Simulation summary

GAM gives SnZn$_{2}$CaSi [I$\bar{4}$m2, #119] a formation energy of 0.14 eV per atom.
hybrid DFT (HSE06) predicts that PbAuAs [P3m1, #156] has a bulk modulus of 61 GPa.
DFT (r2SCAN) gives AlGa$_{4}$P$_{4}$As [I$\bar{4}$m2, #119] a hole mass (harmonic mean over directions) of 0.254 m_e.
DFT-LDA predicts that BiInK$_{2}$I$_{6}$ [R3, #146] has a formation energy of -1.18 eV per atom.
DFT (r2SCAN) gives CaYRu2Si2 [P4mm] a resistivity from phonons at 300 K (in the basal plane) of 36.21 μΩ cm, a resistivity from phonons at 300 K (along c) of 71.43 μΩ cm, an electron-phonon coupling constant λ of 0.299 and an electrons' mean free path at 300 K of 5.207 nm.
r²SCAN+D3(BJ) gives Zr2Sn3S4Se6 [P3m1] an electron effective mass of 0.54 electron masses.
SevenNet-0 (machine-learned potential) predicts that NiPtF6 [R-3] (+1.5% biaxial strain in the (10-10) plane) has a volume of 13.1 Å³ per atom. In experiments on unstrained NiPtF6 (R-3), the volume is 12.00 Å³/atom (diffraction).
DFT (PBEsol) gives Mg2SO [Cmmm] (+3.6% shear strain between [010] and [100]) a lowest optical phonon at the zone centre (negative if imaginary) of 53.76 cm⁻¹, a mean electronic relative permittivity of 3.770 and a long-wavelength refractive index (mean over directions) of 1.942.